First-principles data

BST50 (BaSrTi2O6) (space group Fm-3m, No. 225) by CHGNet 0.3.0 (machine-learned potential) -> volume 12.7 Å³ per atom
alpha-thorium disilicide(110) surface, 4.3 Å thick film by r2SCAN -> density of states within about 0.2 eV of the Fermi level 0.521 states/eV per atom
Hf2CN(110) surface (space group P4/mmm, No. 123), 9.1 Å thick film by PBEsol -> density of states within about 0.2 eV of the Fermi level 0.185 states/eV per atom
ScGaAl2O6 (space group R3) by GW (G0W0 from PBE) -> calculated band gap 7.05 eV
HfZr2TiO8 (space group P2, No. 3), N dopant on an O site (site 2 of 4), 1 in every 32 substituted by r2SCAN+D3(BJ)-ATM -> calculated widest gap near the Fermi level 1.572 eV, calculated gap between filled and empty levels 1.458 eV
TiTaMo6 (space group P4/mmm, No. 123), Mg dopant on a Ti site, 1 in every 4 substituted by PBE -> lattice constant a 4.496 Å, lattice constant c 6.370 Å, mean distance from the doped site to its 8 nearest neighbours 2.780 Å, change in volume per atom 0.294 %
lead telluride (PbTe) (space group P63/mmc, No. 194), (010) slab, 7.7 Å thick film by r2SCAN -> electron affinity 4.01 eV; vs measured: PbTe (Fm-3m): electron affinity = 4.6 eV (photoemission)
PZT 50/50 (Pb2ZrTiO6) (space group P4mm, No. 99), N dopant on an O site (next to 1 Zr), 1 in every 18 substituted by r2SCAN+rVV10 -> calculated widest gap near the Fermi level 2.081 eV, calculated gap between filled and empty levels 0.000 eV
ordered Sr0.5Ca0.5F2 (space group P4/mmm, No. 123) by PBE -> volume 15.3 Å³ per atom
TiO2(B) (space group C2/m), (100) surface, 17.3 Å film by HSE06 -> calculated band gap 4.40 eV; vs measured: TiO2 (TiO2 (B), C2/m): band gap = 3.0 eV (n-type)
ordered In0.5Al0.5Sb(11-20) surface (space group R3m, No. 160), 6.7 Å thick film by PBEsol (remark: doubtful: the gap is so narrow that the bands may be crossed or inverted) -> calculated band gap 0.05 eV
HfTa2C3 (space group I4/mmm) by r2SCAN+SOC -> calculated band gap 0.00 eV
ordered Hf0.25Zr0.75O2 (space group Pmm2, No. 25), neutral vacant O site (site 3 of 6), 24-atom simulation cell by HSE06@PBE -> calculated widest gap near the Fermi level 3.470 eV, calculated gap between filled and empty levels 1.965 eV
MnP-type platinum monogermanide by LAK (remark: doubtful: it includes the strain energy of another functional's geometry) -> formation energy -0.41 eV per atom; vs measured: formation enthalpy = -90.79 kJ/mol (direct synthesis calorimetry)
ordered Ge0.5Si0.5O2(001) surface (space group P21, No. 4), 7.1 Å thick film by PBE -> calculated smallest direct gap 2.734 eV
scheelite-type lead tungstate (space group I41/a, No. 88) by r2SCAN -> electron effective mass 1.02 electron masses